Calculated properties

L10 FePt, at 8 GPa / HSE03 / magnetic moment 1.79 μB per atom; vs experiment: FePt (P4/mmm) at ambient pressure: net moment = 1.7 μB/atom
orthorhombic Ir3Rh3Al2 (No. 47) / MACE-MPA-0 (machine-learned potential) / G_Hill 97.96 GPa / Hill Young's modulus EH 260.1 GPa / Poisson's ratio (Hill) 0.328 / polycrystalline longitudinal elastic wave velocity vl 5.287 km s⁻¹ / transverse wave speed cT in a polycrystalline solid 2.678 km s⁻¹ / Debye temperature ΘD from the average sound velocity 368.4 K
Zr2CrAg (P4/mmm) / LAK / near-Fermi-level density of states (DOS, window half-width ≈ 0.2 eV) 0.920 states/eV per atom / Fermi velocity averaged over the Fermi surface 3.155 10⁵ m/s
tetragonal Fe2CoNi (No. 123), -4.5% (110) biaxial strain / PBEsol / (110) out-of-plane strain 3.197 %
trigonal Ni7Ge2Si2 (No. 156) / MACE-MPA-0 (machine-learned potential) / ΔHf -0.34 eV/atom
monoclinic CdZrSi2O7 (No. 5), uniaxial strain ∥ [100]: -4.5% / r²SCAN / volume 12.2 Å³ per atom
triclinic C8H7BrO2Ru (No. 2) / rVV10 / calculated energy band gap 2.28 eV
orthorhombic IrNi5CuAg (No. 71) / SOGGA / magnetic moment 0.17 μB per atom
trigonal GaAl2N2As (No. 156), -0.75% (10-10) biaxial strain / r²SCAN / length of lattice vector c 16.82 angstrom / D_calc 4.549 g/cm3 / average nearest-neighbour interatomic distance 2.002 angstrom / distance from nitrogen to the closest atom in its first coordination shell 1.891 angstrom / largest N–ligand distance in the first coordination shell 2.006 angstrom / (10-10) out-of-plane strain 0.654 %
L21 MnPd2Sn / r²SCAN / elastic stiffness c12 135.1 GPa / elastic stiffness c44 70.56 GPa / maximum atom-resolved spin moment 4.177 Bohr magnetons / Poisson's ratio (Hill) 0.390; vs experiment: ordered moment = 4.23 μB (for Mn, magnetic and neutron diffraction study)
orthorhombic Pt5Ni3 (No. 65), in the ferromagnetic phase / MS-B86bl (remark: doubtful: it includes the strain energy of another functional's geometry) / ΔHf -0.10 eV/atom
IrCoNi4Al6 (I4mm) / HSE06 / volume 12.0 Å³ per atom
rhombohedral Co2Cu3 (No. 166) / r²SCAN / elastic stiffness c13 103.1 GPa / elastic stiffness c33 321.3 GPa / elastic stiffness c44 58.04 GPa / maximum atom-resolved spin moment 1.892 Bohr magnetons / Poisson's ratio (Hill) 0.326 / polycrystalline longitudinal elastic wave velocity vl 5.495 km s⁻¹
tetragonal CO2 (No. 122) / PBEsol / elastic stiffness c33 309.0 GPa / elastic stiffness c44 169.4 GPa / Poisson's ratio (Hill) 0.166 / polycrystalline longitudinal elastic wave velocity vl 9.968 km s⁻¹ / transverse wave speed cT in a polycrystalline solid 6.309 km s⁻¹ / Debye temperature ΘD from the average sound velocity 1051 K; vs experiment: CO2 (Pa-3): Poisson's ratio = 0.26 (80 K), longitudinal speed of sound = 2.9 km/s (80 K, sound velocity measurement by Yamashita and Kato), transverse speed of sound = 1.65 km/s (80 K, sound velocity measurement by Yamashita and Kato); CO2 (solid, Pa-3): Debye temperature = 140 K (calorimetric, from low-temperature heat capacity)
orthorhombic Sc2Se3 (No. 70) / r²SCAN / calculated energy band gap 0.99 eV; vs experiment: band gap = 2.13 eV
trigonal Ti4GeSe10 (No. 164) / r2SCAN+D3(BJ) / near-Fermi-level density of states (DOS, window half-width ≈ 0.4 eV) 0.267 states/eV per atom
monoclinic Be2Si2SbAs3 (No. 5) / PBEsol / volume 20.1 Å³ per atom
orthorhombic CuPtNi2Al2 (No. 38) / r²SCAN / a-axis lattice constant 3.608 angstrom / cell parameter along the b axis 3.735 angstrom / length of lattice vector c 11.10 angstrom / D_calc 9.547 g/cm3 / average nearest-neighbour interatomic distance 2.526 angstrom / distance from copper to the closest atom in its first coordination shell 2.541 angstrom
rock salt YN (No. 225), -0.5% (111) biaxial strain / WC / energy relative to the unstrained structure 0.908 meV/atom / average in-plane stress (tensile positive) -1.955 GPa
WAlO4 (Cmmm), +1.5% uniaxial strain along [010] / PBEsol / volume 10.0 Å³ per atom; vs experiment: unstrained WAlO4 (C2/m): volume = 9.78 Å³/atom (diffraction)
PrBr3 (Cmcm) / B1WC / calculated energy band gap 2.36 eV
rhombohedral Ba2BiBr (No. 166) / HSE06 / bulk elastic modulus 20 GPa
tetragonal RuCuAl3 (No. 107), shear strain of +6.75% between the [110] and [001] directions / PBEsol+DMFT / maximum PM-phase persistent d-shell moment 0.074 Bohr magnetons / largest instantaneous d-shell moment m_inst 1.367 Bohr magnetons / quasiparticle mass renormalisation 1.045
Hf2TiSe3Te3 (P3m1) / MS-PBEl / index of refraction n for 589 nm light 3.070 / index of refraction n for 193 nm light 1.833 / absorption index k at 193 nm 1.724
cubic TiCo4Cu (No. 216), fixed TiCo4Pt cell / PBEsol+DMFT / maximum PM-phase persistent d-shell moment 0.565 Bohr magnetons / largest instantaneous d-shell moment m_inst 1.627 Bohr magnetons / quasiparticle mass renormalisation 1.938
monoclinic ordered SnTe0.2Se0.8 (No. 12), at 3 GPa / PET-OMAD-S (machine-learned potential) / volume 25.8 Å³ per atom
C7H4Br2S (P21/m) / LDA (remark: doubtful) / effective mass of electrons 1.73 m₀
orthorhombic Sr2Ta2O7 (No. 36), uniaxial strain ∥ [010]: -0.75% / PBEsol / effective mass of electrons 0.69 m₀
monoclinic BaGd2Se3 (No. 12), -0.8% (100) biaxial strain / HSE06 / calculated energy band gap 0.00 eV
tetragonal PbHg4S5 (No. 119) / SCAN (remark: doubtful: it includes the strain energy of another functional's geometry) / ΔHf -0.19 eV/atom
orthorhombic V2MoSn (No. 40), +1.5% (010) biaxial strain / BEEF-vdW / calculated energy band gap 0.00 eV
orthorhombic SiO2 (No. 19), (010) plane strained biaxially by +2%, remaining dimensions unchanged / PBEsol / hole effective mass (harmonic mean over directions) 1.678 m₀ / energy relative to the unstrained structure 0.806 meV/atom / average in-plane stress (tensile positive) 0.780 GPa